ordered Hg0.5Zn0.5O [R3m, rhombohedral] by PET-OMat-S (machine-learned potential) (remark: without LO-TO splitting) => ω_max(Γ) 541 cm^-1
BaSrTi2O6 [P4mm], +1.2% uniaxial strain along [100] by r2SCAN+D3(BJ) (remark: without LO-TO splitting) => ω_max(Γ) 775 cm^-1
GeSi2 [P-3m1], +2.4% uniaxial strain along [1-100], other dimensions held by GFN1-xTB (tight binding) (remark: without LO-TO splitting) => ω_max(Γ) 415 cm^-1
VCd2Ge (vanadium cadmium germanide) [P4/mmm, tetragonal] by SevenNet-l3i5 (machine-learned potential) (remark: without LO-TO splitting) => ω_max(Γ) 153 cm^-1
YInSc2O6 (yttrium indium scandium oxide) [R32, rhombohedral] by SevenNet-0 (machine-learned potential) (remark: without LO-TO splitting) => ω_max(Γ) 634 cm^-1
8H-zinc monosulfide by r2SCAN (remark: without LO-TO splitting) => ω_max(Γ) 342 cm^-1 [lab value: ZnS (F-43m): highest zone-centre phonon = 277.5 cm⁻¹ (16 K, Raman scattering)]
LuAl3O6 [R3], on the lattice of GaAl3O6 by MACE-MPA-0 (machine-learned potential) (remark: without LO-TO splitting) => ω_max(Γ) 809 cm^-1
Ga3AlAs4 [I-42m], +1.5% biaxial strain in the (100) plane, other dimensions held by PBEsol (remark: without LO-TO splitting) => ω_max(Γ) 342 cm^-1
bismuth sulphide (Bi2S3), nanosheet by CHGNet 0.3.0 (machine-learned potential) (remark: without LO-TO splitting) => ω_max(Γ) 199 cm^-1
zinc-blende ZnSe [F-43m], -1.5% biaxial strain in the (110) plane by PBEsol (remark: without LO-TO splitting) => ω_max(Γ) 219 cm^-1 [lab value: unstrained ZnSe (zincblende, F-43m): highest zone-centre phonon = 207 cm⁻¹ (Raman scattering)]
InGaAsSb [Pmm2] by MACE-MPA-0 (machine-learned potential) (remark: without LO-TO splitting) => ω_max(Γ) 212 cm^-1
Ca2TiMoO6 (calcium titanium molybdenum oxide) [P4/mmm, tetragonal] by CHGNet 0.3.0 (machine-learned potential) (remark: without LO-TO splitting) => ω_max(Γ) 683 cm^-1
Ba2PSbO6 [Fm-3m, cubic] by MACE-MPA-0 (machine-learned potential) (remark: without LO-TO splitting) => ω_max(Γ) 648 cm^-1
Li2TaNbO6 (lithium tantalum niobium oxide) [R-3, rhombohedral] by PET-OMat-S (machine-learned potential) (remark: without LO-TO splitting) => ω_max(Γ) 866 cm^-1
ScAlN2 [C2/m], +2% biaxial strain in the (001) plane by PBEsol (remark: without LO-TO splitting) => ω_max(Γ) 705 cm^-1
wurtzite cadmium monosulfide [P6_3mc, hexagonal] by PET-OMAD-S (machine-learned potential) (remark: without LO-TO splitting) => ω_max(Γ) 294 cm^-1 [lab value: CdS (F-43m): highest zone-centre phonon = 246 cm⁻¹ (film, 4.1 nm, 100 K, in situ resonant Raman)]
ordered GaSe0.25S0.75 [P3m1, trigonal] by PBE+D3(BJ) (remark: without LO-TO splitting) => ω_max(Γ) 350 cm^-1
GeHf2N4 [P2_1/m, monoclinic] by PBEsol (remark: without LO-TO splitting) => ω_max(Γ) 886 cm^-1
YInAs4Al2N8 [Cm] by PET-MAD-S 1.6 (machine-learned potential) (remark: without LO-TO splitting) => ω_max(Γ) 815 cm^-1
Ba8P4OH2 [I4/mmm, tetragonal] by PBEsol (remark: without LO-TO splitting) => ω_max(Γ) 955 cm^-1
MoS2, sheet, +1.6% uniaxial strain in its plane, at right angles to a shortest lattice vector, other dimensions held by GFN1-xTB (tight binding) (remark: without LO-TO splitting) => ω_max(Γ) 405 cm^-1
cubic caesium lead fluoride by PBE (remark: without LO-TO splitting) => ω_max(Γ) 129 cm^-1
cadmoselite (cadmium(II) selenide), +1% uniaxial strain along [0001], other dimensions held by PET-OMat-S+D3(BJ) (machine-learned potential) (remark: without LO-TO splitting) => ω_max(Γ) 182 cm^-1
zinc silicon nitride (ZnSiN2) [P-6m2, hexagonal] by PBE (remark: without LO-TO splitting) => ω_max(Γ) 569 cm^-1